With DFT-LDA, we obtain for trigonal GaAl2AsSb2 [P3m1, #156] (-1.5% isotropic strain within the (0001) plane) an atomic volume of 25.5 Å3/atom. With GFN1-xTB (tight binding), we obtain for Ge3Sn [C2/m] (+1.5% shear strain between [001] and [010]) an energy difference ΔE with respect to the unstrained lattice of 0.535 meV per atom and a shearing stress (τ) of 0.409 GPa. With GW (G0W0@PBE), we obtain for wurtzite BeO [P63mc] a calculated minimum direct band gap of 10.37 eV. As measured, BeO (P63mc) has a band gap of 10.6 eV (wurtzite). With hybrid DFT (HSE06), we obtain for a sheet of SnSc2Te4 a CBM depth below vacuum of 4.22 eV. Calculations on triclinic sodium manganese dioxide [P-1, #2] with vdW-DF yield a largest local magnetic moment (spin contribution) of 3.460 Bohr magnetons. When it is measured, the ordered moment is 2.92 μB (for Mn, neutron powder diffraction). Calculations on rhombohedral Zn2AsBr [R3m, #160] (shear strain of +1.5% between the [0001] and [1-100] directions) with AM05 yield an energy difference ΔE with respect to the unstrained lattice of 0.101 meV per atom and a shearing stress (τ) of 0.046 GPa. Calculations on orthorhombic Ti2NbVSi4 [Pmmm, #47] (-1.5% isotropic strain within the (001) plane) with PET-MAD-S 1.6 (machine-learned potential) yield an atomic volume of 14.1 Å3/atom. Calculations on Fe2RhCo [Cmmm] (+1.5% biaxial strain in the (100) plane, other dimensions held) with PW91 yield a density of electronic states g(E) within roughly 0.2 eV on either side of the Fermi level of 0.911 states/eV per atom, a spin polarization near the Fermi level of -66.98 % and a largest local magnetic moment (spin contribution) of 2.969 Bohr magnetons. Calculations on GaAl2N3 [P3m1] (+3% biaxial strain in the (0001) plane, other dimensions held) with DFT (PBE) yield an average distance from each atom to its closest neighbor of 1.938 Å, a shortest Al nearest-neighbour distance of 1.913 Å and a longest Al bond length in the first coordination shell of 1.967 Å. Calculations on a sheet of SnSb2S2Te2 (+0.5% in-plane biaxial strain) with DFT (PBEsol) yield a lowest q = 0 optical phonon frequency ν_opt (minus sign if imaginary) of 31.52 1/cm. Calculations on trigonal SnGe2Te3 [P3m1, #156] with DFT (PBEsol) yield a lowest q = 0 optical phonon frequency ν_opt (minus sign if imaginary) of 54.17 1/cm. With PET-OMat-S (machine-learned potential), we obtain for monoclinic HfW2N3 [P2/m, #10] a K_0 of 276 GPa. With DFT-LDA, we obtain for trigonal CdMn2SnO6 [P-3m1, #164] a magnetization M of 0.77 μB per atom. With revPBE+D3(BJ), we obtain for wurtzite gallium(III) nitride a C33 of 372.6 GPa, a C44 of 88.77 GPa, a Voigt-Reuss-Hill Poisson ratio ν_VRH of 0.260, a H_V (empirical estimate) of 15.68 GPa, a longitudinal wave speed c_L in a polycrystal of 7.293 km/s and a transverse elastic wave velocity in the polycrystal of 4.156 km/s. Experimentally, GaN (P63mc) has a C33 of 398 GPa (wurtzite, single crystal, bulk), a C44 of 105 GPa (single crystal, 300 K), a Poisson's ratio of 0.183 (298 K), a nanoindentation hardness of 15.5 GPa (wurtzite, 300 K), a longitudinal speed of sound of 7.8 km/s (from the single-crystal elastic constants) and a transverse speed of sound of 4.44 km/s (from the single-crystal elastic constants). With DFT (PBEsol), we obtain for tetragonal TlGaBi2 [P4/mmm, #123] (remark: doubtful) a ⟨v_F⟩ of 8.963 10⁵ m/s. With PET-OMat-S (machine-learned potential), we obtain for tetragonal ScMn5Sn2C2 [I4/mmm, #139] a formation energy from the elements of -0.11 eV per atom. Calculations on orthorhombic FeCoNi2B2 [Fmm2, #42] (uniaxially strained by -2.4% along [010]) with RPBE yield a density of electronic states g(E) within roughly 0.2 eV on either side of the Fermi level of 0.890 states/eV per atom, a spin polarization near the Fermi level of -38.14 % and a largest local magnetic moment (spin contribution) of 1.847 Bohr magnetons. With DFT (PBE), we obtain for NbNO [I41md] (at 8 GPa) a static ε_r of 58.7. Calculations on beta-silicon nitride with WC yield a m_h* (harmonic average over directions) of 0.970 m0. With WC, we obtain for rhombohedral Cd2Zn3S4Se [R3m, #160] an atomic volume of 21.9 Å3/atom. Calculations on Zr2Nb3C2N3 [Cm] (+4.5% uniaxial strain along [100], other dimensions held) with DFT (PBE) yield a total DOS at the Fermi energy of 0.360 states/eV per atom. Calculations on orthorhombic ordered Ta0.6Nb0.4N [Amm2, #38] (+1% biaxial strain in (001), no Poisson relaxation) with DFT (PBEsol) yield a calculated energy gap of 0.00 eV. With WC, we obtain for orthorhombic Pb2SnTiO6 [Amm2, #38] (+1% isotropic strain within the (001) plane) an atomic volume of 13.4 Å3/atom. With DFT (PBEsol), we obtain for a sheet of hafnium diselenide (ε_yy = +2.4%, other strain components zero, y in-plane and ⊥ shortest lattice vector) a CBM depth below vacuum of 5.02 eV. Calculations on rhombohedral InSbSe3 [R3m, #160] with PET-OMAD-S (machine-learned potential) yield a lowest q = 0 optical phonon frequency ν_opt (minus sign if imaginary) of 56.32 1/cm. With DFT (PBE), we obtain for monoclinic In2SbBi [P21/m, #11] (+0.8% isotropic strain within the (001) plane) (remark: doubtful) an energy difference ΔE with respect to the unstrained lattice of 0.521 meV per atom. With DFT (PBE), we obtain for orthorhombic Sc2InAlN4 [Pmmm, #47] (pressurized to 15 GPa) an electron effective mass m* of 0.26 m0. Calculations on rhombohedral Hg2BiBr [R-3m, #166] (pressurized to 2 GPa) with DFT (r2SCAN) yield an atomic volume of 28.7 Å3/atom. Calculations on TlAlF4 [P4/mmm] (+3% uniaxial strain along [001]) with HSE06@PBE yield a calculated energy gap of 5.40 eV. Calculations on trigonal ordered Sn0.5Ge0.5 [P3m1, #156] with DFT (PBEsol) yield a density of electronic states g(E) within roughly 0.2 eV on either side of the Fermi level of 0.528 states/eV per atom and a ⟨v_F⟩ of 9.917 10⁵ m/s. With PET-OMAD-S (machine-learned potential), we obtain for anti-Ruddlesden-Popper Ca4Sb2O an atomic volume of 24.8 Å3/atom. As measured, Ca4Sb2O (I4/mmm) has a volume of 25.53 Å³/atom (diffraction). With DFT (r2SCAN), we obtain for Mg7SeTe6 [R-3m] (+2.4% biaxial strain in the (0001) plane) a calculated minimum direct band gap of 1.560 eV.